Computed values

Task: estimate the PBEsol result for cubic tungsten trioxide (+1.5% biaxial strain in the (110) plane, other dimensions held).
Answer: energy relative to the unstrained cell 10.31 meV/atom and mean in-plane stress, positive in tension 8.011 GPa

Q: What does optB88-vdW give for 3R-niobium disulfide [R3m]?
A: The density of states within about 0.2 eV of the Fermi level is 0.934 states/eV per atom and the mean Fermi velocity is 2.194 10⁵ m/s.

Q: What does PBE give for rhombohedral HfWC2 [R-3m] (-2% uniaxial strain along [1-100])?
A: The mean transverse strain is 0.494 %.

Q: What does MACE-MPA-0+D3(BJ) (machine-learned potential) give for hexagonal Ga2SeS [P-6m2] (-2.4% uniaxial strain along [1-100])?
A: The energy relative to the unstrained cell is 4.122 meV/atom and the uniaxial stress, positive in tension is -2.351 GPa.

Q: What does SevenNet-0 (machine-learned potential) give for orthorhombic Ge2ZrTiO6 [Pmm2]?
A: The lowest optical phonon at the zone centre (negative if imaginary) is -188.9 cm⁻¹.

Task: estimate the PBEsol result for Ga2Al2PAs3 [P-4m2] (+1% biaxial strain in the (001) plane).
Answer: calculated band gap 1.1 eV

Q: What does AM05 give for orthorhombic PtAgRhAl [Pmmm]?
A: The density of states within about 0.2 eV of the Fermi level is 0.772 states/eV per atom and the mean Fermi velocity is 3.510 10⁵ m/s.

Task: estimate the PBEsol result for trigonal Li3Ag3I5Br [P3m1].
Answer: volume 26 Å³ per atom

Task: estimate the HSE06 result for Pb2SnTiO6 [R3m] (+2% biaxial strain in the (0001) plane, other dimensions held).
Answer: calculated smallest direct gap 3.822 eV

Q: What does PBE+D3(BJ) give for hexagonal WMoS2Te2 [P-6m2] (+1.5% biaxial strain in the (0001) plane)?
A: The volume is 21 Å³ per atom.

Task: estimate the SevenNet-l3i5 (machine-learned potential) result for NbVC [P3m1].
Answer: volume 13 Å³ per atom

Q: What does PBEsol give for Cu2ScGaO4 [Imm2]?
A: The formation energy is -1.9 eV per atom.

In the lab, unstrained SiC (6H, P63mc) shows a = 3.081, c = 15.079 Å (300 K). In the lab, unstrained SiC (α (6H), P63mc) shows a density of 3.2 g/cm³.
Q: What does PBEsol give for 6H-silicon carbide [P63mc] (+1.5% uniaxial strain along [0001])?
A: The lattice constant a is 3.080 Å, the lattice constant c is 15.38 Å, the density is 3.163 g/cm³, the mean distance to the nearest neighbour is 1.892 Å, the shortest distance from C to its first shell of neighbours is 1.892 Å and the longest distance from C to its first shell of neighbours is 1.919 Å.

Q: What does LAK give for rhombohedral HfVCSi [R3m] (at 5 GPa)?
A: The net magnetic moment is 0.2 μB per atom.

Measurements on PbSnO3 (Fd-3m) find a band gap of 2.8 eV (powder, UV-vis diffuse reflectance).
Task: estimate the GW (G0W0@PBE) result for cubic perovskite lead metastannate.
Answer: calculated smallest direct gap 3.917 eV

Q: What does PET-OMAD-S (machine-learned potential) give for ScLiSTe [Pmm2] (remark: without LO-TO splitting)?
A: The highest zone-center phonon frequency is 409 cm⁻¹.

Q: What does r2SCAN give for cubic BaSrHf2O6 [Fm-3m] (-2.4% biaxial strain in the (001) plane) (remark: doubtful)?
A: The energy relative to the unstrained cell is 22.69 meV/atom.

Task: estimate the PBE result for orthorhombic Ba3ZrSn2O9 [Cmmm] (on the lattice of Ba3ZrTi2O9).
Answer: calculated band gap 2.7 eV

Q: What does PW91 give for rhombohedral InBN2 [R-3m]?
A: The volume is 9 Å³ per atom.

As measured, Sc2O3 (Ia-3) has a highest zone-centre phonon of 669 cm⁻¹ (powder, Raman).
Q: What does PBE give for Sc2O3 [P-3m1] (remark: without LO-TO splitting)?
A: The highest zone-center phonon frequency is 536 cm⁻¹.

Q: What does LDA give for trigonal Al6AsSb5 [P3m1]?
A: The mean electron effective mass is 0.12 electron masses.

Q: What does PET-MAD-S 1.6 (machine-learned potential) give for rhombohedral PdCoOS [R3m] (+2% biaxial strain in the (11-20) plane)?
A: The volume is 13 Å³ per atom.

Task: estimate the PBEsol+D3(BJ) result for Ge3Si3N8 [P-6] (+2.4% biaxial strain in the (0001) plane).
Answer: calculated smallest direct gap 2.633 eV

Q: What does r2SCAN give for Ti2NiCu [P21/m] (+1.5% uniaxial strain along [001], other dimensions held)?
A: The density of states within about 0.2 eV of the Fermi level is 0.633 states/eV per atom.